Computed values

hexagonal LaHg$_2$ (P6/mmm) by AM05 -> density of states within about 0.2 eV of the Fermi level 0.761 states/eV per atom, mean Fermi velocity 5.084 10⁵ m/s
cryolite-type Na$_3$ScF$_6$, +2% equibiaxial strain in (001), other strain components zero by PBEsol -> mean distance to the nearest neighbour 2.109 Å, shortest distance from Sc to its first shell of neighbours 2.018 Å, longest distance from Sc to its first shell of neighbours 2.033 Å
SnCd2F6 (Cmcm) by PET-MAD-S 1.6 (machine-learned potential) -> bulk modulus 98 GPa
Hf2ZrTiO8 (Pmm2), at 15 GPa by PBE -> lattice constant a 3.490 Å, lattice constant b 3.492 Å, lattice constant c 10.10 Å, density 8.423 g/cm³, mean distance to the nearest neighbour 2.020 Å, shortest distance from Ti to its first shell of neighbours 1.979 Å
hexagonal LaIr$_3$Ge$_2$ (P6/mmm) by PBE (remark: without LO-TO splitting) -> top optical phonon 257 cm-1
monoclinic W$_4$SeTe$_7$ (Pm), +3% equibiaxial strain in (001), other strain components zero by PBE+D3(BJ) (remark: doubtful) -> energy relative to the unstrained cell 25.39 meV/atom
trigonal CdHgTe$_2$ (P3m1) by PBEsol (remark: doubtful) -> shear modulus (Hill average) 12.40 GPa, Young's modulus (Hill average) 33.83 GPa, elastic constant C11 58.90 GPa, elastic constant C12 36.99 GPa, elastic constant C13 27.48 GPa, elastic constant C33 71.11 GPa
2H-WSSe (P6$_3$mc), shear strain of +4.5% between the [1$\bar{1}$00] and [11$\bar{2}$0] directions by GW (G₀W₀@PBE) -> calculated band gap 1.18 eV; vs lab value: WSSe (P3m1): optical gap 1.84 eV (film, 1 layer, photoluminescence band centre)